Calculated properties

| compound | space group | case | method | remark | result | experiment |
|---|---|---|---|---|---|---|
| TiNbN2 | P4/mmm | +1% uniaxial strain along [001] | PBEsol | - | volume 10.0 Å³/atom | - |
| ordered GeZr0.5Ti0.5O4 | P2, #3 | -1.5% isotropic strain within the (001) plane | r²SCAN | - | longest distance from Ge to its first shell of neighbours 2.038 Å; strain normal to the (001) plane 2.166 % | - |
| CeNiSi2 | Cmcm, #63 | ε_biax = -3% in the (001) plane, all other strains zero | PBE | - | density of states within about 0.2 eV of the Fermi level 0.982 states/eV per atom; energy relative to the unstrained cell 30.33 meV/atom; mean in-plane stress, positive in tension -10.25 GPa | - |
| BaO6SnSrTi | Pmm2, #25 | - | LDA | - | volume 12.7 Å³/atom | - |
| ordered Al0.75Ga0.25Sb | P-43m, #215 | - | r²SCAN | - | calculated smallest direct gap 0.993 eV | - |
| ordered CdSe0.5Te0.5 | P3m1, #156 | - | PET-OMat-S (machine-learned potential) | - | volume 33.1 Å³/atom | - |
| CaO4S | F-43m, #216 | +1% uniaxial deformation along [001] | PBEsol | doubtful: differences from other cells or methods may come from unequal k-meshes, smearings or other settings; without LO-TO splitting | highest zone-center phonon 1082 cm-1 | unstrained CaO4S (Cmcm): highest zone-centre phonon 1160 cm⁻¹ (Raman) |
| Al2Ir | Fm-3m, #225 | - | PET-OMat-S (machine-learned potential) | - | lowest optical phonon at the zone centre (negative if imaginary) 231.1 cm⁻¹ | - |
| ordered Ge0.3Si0.7 | R3m, #160 | ε_biax = +1.6% in the (010) plane, all other strains zero | Tersoff (force field) | - | energy relative to the unstrained cell 7.140 meV/atom; mean in-plane stress, positive in tension 3.312 GPa | - |
| lithium niobate-type MgO3Ti | - | - | PBE | - | hole mass (harmonic mean over directions) 1.847 m_e | - |
| GeIn2O7Si | Cm, #8 | +1.6% uniaxial deformation along [001] | PBE | doubtful | hole mass (harmonic mean over directions) 2.628 m_e | - |
| O6Pb2SnZr | R3m, #160 | - | PBEsol | doubtful: it includes the strain energy of another functional's geometry | energy relative to the P4/mmm structure -45.09 meV/atom | - |
| WP | P63mc | - | PBEsol | - | volume 15.9 Å³/atom | WP (Pnma): volume 14.39 Å³/atom (diffraction) |
| half-Heusler BiNiY | - | - | PBEsol | - | volume 21.7 Å³/atom | - |
| CuAu-I ordered In0.5Ga0.5As | - | - | PBE | - | volume 26.6 Å³/atom | - |
| AgBiP2S6 | - | sheet, in the unit cell of AgP2BiSe6 | PW91 | doubtful: a control may not isolate what it is meant to, or may not be quite as described | electron affinity 4.51 eV | - |